Calculated properties

Crystal; Space group; Case; Functional; Result; lab value
PdCu47Ge6; P1; (001) surface; the study of adsorption in HSE06 (starting from r2SCAN's structures); energy of adsorption of CO from the Heyd–Scuseria–Ernzerhof (HSE06) functional -0.90 eV; -
tetragonal VFePt₂(102) surface; P4/mmm, No. 123; -; DFT (r2SCAN); WF 4.87 eV; -
spinel LiTi₂O₄; -; -; DFT (r2SCAN); mean atomic volume 10.5 Å^3/atom; volume 10.55 Å³/atom (diffraction)
cubic LaAs; Pm3̄m, No. 221; -; r2SCAN+rVV10; enthalpy of formation -1.45 eV atom⁻¹; LaAs (NaCl structure, Fm-3m): formation enthalpy -73 kcal/mol
rhombohedral Cs₃Ga₁₃As₁₀; R3̄, No. 148; -; r2SCAN+rVV10; "area-weighted mean surface energy from the Wulff construction 0.69 J/m2; Wulff area ratio A_{hkl}/A_total for the dominant form 29 %; equilibrium crystal shape (ECS) flatness 1.01; elongation of the Wulff shape 1; sphericity (Wulff construction) 0.96; formation energy of a 5-nanometer particle -0.280 eV atom⁻¹"; -
monoclinic LiN₃O₄·2H₂O; C2/c, No. 15; -; r2SCAN+rVV10; "shear modulus 12 GPa; E-modulus 31 GPa"; -
triclinic Pt₁₃B₂; P1̄, No. 2; -; DFT (r2SCAN); bulk elastic modulus 235 GPa; -
orthorhombic SrZn₂; Imma, No. 74; -; DFT (r2SCAN); calculated electronic band gap 0.00 eV; -
monoclinic LiCuMgSnS₄; Pc, No. 7; -; hybrid DFT (HSE06); calculated electronic band gap 2.38 eV; -
rhombohedral Fe₃Co₇; R3̄m, No. 166; -; DFT (r2SCAN); mean atomic volume 11.2 Å^3/atom; -
BaSrV4N8; P-31m; -; DFT (r2SCAN); mean atomic volume 14.8 Å^3/atom; -
orthorhombic MnGeO₄(100) surface; Cmmm, No. 65; on: cation; DFT (r2SCAN); Ead of NH₃ on a metal(loid) cation -1.78 eV; -
MgZn8GeF20; Cm; -; hybrid DFT (HSE06); magnetic moment 0.00 μB/atom; -
tetragonal Mg₄TiGe₃As₈; P4̄, No. 81; -; DFT (r2SCAN); "shear modulus 23 GPa; E-modulus 60 GPa"; -
pucherite (BiVO₄); -; -; DFT (r2SCAN); "shear modulus 37 GPa; E-modulus 97 GPa"; -
SiO2; Ia-3d; -; hybrid DFT (HSE06); calculated electronic band gap 7.47 eV; SiO2 (quartz, P3121): band gap 9.0 eV (approximate)